When ordered Sr0.75Ca0.25Se2 (space group P2, #3) (uniaxially strained by +2.4% along [001]) is calculated with PET-MAD-S 1.6+D3(BJ) (machine-learned potential), the lowest q = 0 optical phonon frequency ν_opt (minus sign if imaginary) is 50.91 cm^-1. When SnZnSr (space group P6_3/mmc, #194) is calculated with HSE06, the D(E) averaged from about 0.2 eV below to about 0.2 eV above EF is 0.179 states/eV per atom. We ran r2SCAN+rVV10 on In2ScYN4 (space group C2/m, #12) and found that its E_f is -1.06 eV/atom. We ran PBEsol on TiZrHf2N4 (space group Cmmm, #65) (remark: doubtful: the k-mesh, or the interpolation on it, may be too coarse) and found that its D(E) averaged from about 0.2 eV below to about 0.2 eV above EF is 0.378 states/eV per atom. We ran HSE06 on RaS2 (space group C2/c, #15) ((001) in-plane biaxial strain of +0.8%) and found that its lowest q = 0 optical phonon frequency ν_opt (minus sign if imaginary) is 50.36 cm^-1. We ran MS-PBEl on GaCu2Zr (space group Fm-3m, #225) and found that its E_f is -0.36 eV/atom. We ran PBEsol on Ga2ZnLa (space group R-3m, #166) and found that its atomic volume is 21.0 Å³ per atom. As measured, unstrained LaNbO4 (monoclinic fergusonite, C2/c) has a band gap of 4.35 eV (powder, UV-vis diffuse reflectance). When lanthanum orthoniobate (space group I4_1/a, #88) ((001) in-plane biaxial strain of -0.8%) is calculated with HISS, the calculated Eg^dir is 6.860 eV, the strain energy is 1.543 meV atom⁻¹ and the mean in-plane stress σ∥ (positive = tensile) is -2.238 GPa. As measured, MgV2O6 (C2/m) has a = 9.279, b = 3.502, c = 6.731 Å (powder, X-ray diffraction, on the paper's own axes). When magnesium metavanadate (space group C2/m, #12) ((001) in-plane biaxial strain of +1.6%) is calculated with r²SCAN (remark: doubtful: this method may have relaxed the cell to another structure than the given one), the unit cell dimension a is 9.913 angstrom, the length of lattice vector b is 3.499 angstrom, the lattice parameter c is 6.931 angstrom, the crystal density is 3.108 g/cm^3, the mean distance to the closest neighbouring atom is 1.734 angstrom and the shortest bond length from O to its first coordination sphere is 1.628 angstrom. When TiZrHf2Si2 (space group Fmm2, #42) is calculated with PET-OMAD-S (machine-learned potential), the lowest q = 0 optical phonon frequency ν_opt (minus sign if imaginary) is 106.7 cm^-1. Measurements on RuLaBa2O6 (P-1) find a volume of 15.59 Å³/atom (diffraction). We ran PBEsol on RuLaBa2O6 (space group R-3, #148) (remark: not the ground state) and found that its atomic volume is 15.3 Å³ per atom. We ran SevenNet-0+D3(BJ) (machine-learned potential) on PbO2 (space group I4/m) and found that its lowest q = 0 optical phonon frequency ν_opt (minus sign if imaginary) is 43.40 cm^-1.